tetragonal Pd$_{12}$Ag$_{3}$Cu (P4/mmm), neutral Ag vacancy defect ($\mathrm{Vac_{Ag}}$) (site 1 of 2), 32-atom cell, from the pure elements
functional: MACE-MPA-0 (machine-learned potential)
formation energy: 1.38 eV

La2Cr2CSi2 (I4/mmm)
functional: PBEsol
bulk modulus: 63 GPa

CoNi4 (I4/m)
functional: MEAM (force field)
elastic constant C44: 127.2 GPa
Poisson's ratio (Hill average): 0.294
longitudinal speed of sound in a polycrystal: 5.977 km/s
transverse speed of sound in a polycrystal: 3.227 km/s
elastic Debye temperature: 482.5 K

orthorhombic MgGeN2 (Pna21), B substituting for Ge, 1 in 8
functional: MVS
calculated widest gap near the Fermi level: 3.457 eV
calculated gap between filled and empty levels: 0.053 eV
observed: MgGeN2 (Pna21): band gap 4.28 eV (film, optical transmittance)

cubic IrAsTe (P2$_{1}$3), (001) surface plane, 9.2 Å film
functional: r2SCAN
electron affinity: 4.69 eV

triclinic Ca$_{8}$PtIn$_{2}$ (P$\bar{1}$), substitutional Sn on the In site ($\mathrm{Sn_{In}}$), 1 in 6
functional: HSEsol
density of states within about 0.4 eV of the Fermi level: 0.539 states/eV per atom

tetragonal BaGa$_{3}$Si (I4mm), neutral native Ba interstitial ($\mathrm{Ba_{i}}$), 45-atom cell, from the pure elements
functional: HSE06
remark: doubtful: it includes the strain energy of another functional's geometry
formation energy: 4.11 eV

rhombohedral Au$_{2}$CuSn (R3m), substitutional Li on the Au site ($\mathrm{Li_{Au}}$) (10-fold site), 1 in 16
functional: HSE06
substitution energy: -0.61 eV